Simulation summary

crystal  space group  case  functional  result  expt.
TiCoF6  #225  in the CoZrF6 lattice  r2SCAN+rVV10  spin polarization near E_F -100 %; largest local spin magnetic moment μ_spin 2.696 Bohr magnetons  -
Pb2LaTaO6  R-3  -  HSE06@PBE  calculated lowest direct bandgap 4.043 eV  -
rutile nickel fluoride  #136  -0.8% isotropic strain within the (001) plane  PBE+U  calculated lowest direct bandgap 4.676 eV  unstrained NiF2 (P42/mnm): band gap 9.0 eV
PtIrMn6  #187  -  PET-OMat-S (machine-learned potential)  lowest zone-center optical phonon frequency (negative if imaginary) 89.00 cm-1  -
MgZnO2  P3m1  +0.5% biaxial strain in the (0001) plane  rigid-ion Morse (force field)  strain energy 0.269 meV/atom; mean in-plane stress σ_∥ (positive = tensile) 0.712 GPa  -
alpha-quartz silica  -  external pressure of 3 GPa  non-SCC DFTB (tight binding)  volume per atom 11.3 Å³ per atom  SiO2 (P3221) at ambient pressure: volume 12.54 Å³/atom (diffraction)
Nb4AsP3  #25  -2% isotropic strain within the (001) plane  PET-OMat-S (machine-learned potential)  volume per atom 16.3 Å³ per atom  -
AlInO3  #12  -  DFT (PBEsol)  calculated lowest direct bandgap 2.580 eV  -
Co2CaB2O7  #161  -  PBE+U  formation enthalpy -2.27 eV/atom  -
RbCsTeI6  #216  uniaxial strain ε = +4.5% along [001]  SCAN  electron effective mass 0.26 m_e  -
VScCa2O6  #87  -2% isotropic strain within the (001) plane  r2SCAN+rVV10  strain energy 9.067 meV/atom; mean in-plane stress σ_∥ (positive = tensile) -6.637 GPa  -
Ga4Te2SeS  #156  -  PBE+D3(BJ)  directional harmonic mean hole mass ⟨1/m_h*⟩⁻¹ 0.285 m_e  -